DFT results

TiZrSr$_{2}$O$_{6}$ (I4/m, No. 87); GGA-PBE; atomic volume: 13.3 Å^3/atom
Sn$_{6}$Cu$_{2}$Ni$_{3}$Co (P-3m1, No. 164); GGA-PBE; atomic volume: 18.5 Å^3/atom
manganite (HMnO$_{2}$); GGA-PBEsol (remark: not the ground state); atomic volume: 8.2 Å^3/atom; vs measured: volume = 8.45 Å³/atom (diffraction)
NiCe$_{2}$Si$_{3}$ (P-6m2, No. 187), +1.5% uniaxial deformation along [11-20]; GGA-PBEsol; atomic volume: 18.6 Å^3/atom
elpasolite InAgCs$_{2}$Cl$_{6}$; GGA-PBE; atomic volume: 30.5 Å^3/atom; vs measured: volume = 28.68 Å³/atom (213 K, diffraction)
cubic perovskite PbSnO3 (Pm-3m), at 6 GPa; GGA-PBE; atomic volume: 13.7 Å^3/atom; vs measured: PbSnO3 (Fd-3m) at ambient pressure: volume = 15.39 Å³/atom (diffraction)
GaAlN2 (R-3m), at 6 GPa; GGA-PBEsol; atomic volume: 8.6 Å^3/atom
CsKNiF6 (F-43m); DFT-LDA; atomic volume: 15.7 Å^3/atom
Pd$_{3}$Na (I4/mmm, No. 139); GGA-PBEsol; atomic volume: 15.4 Å^3/atom
NiBiO$_{2}$S (P4mm, No. 99); GGA-PBE; atomic volume: 15.5 Å^3/atom
hcp Cd; GGA-PBEsol; atomic volume: 20.8 Å^3/atom; vs measured: volume = 21.59 Å³/atom (diffraction)
Te (Pm-3m); PET-OMat-S (machine-learned potential); atomic volume: 32.9 Å^3/atom; vs measured: Te (P3221): volume = 33.77 Å³/atom (diffraction)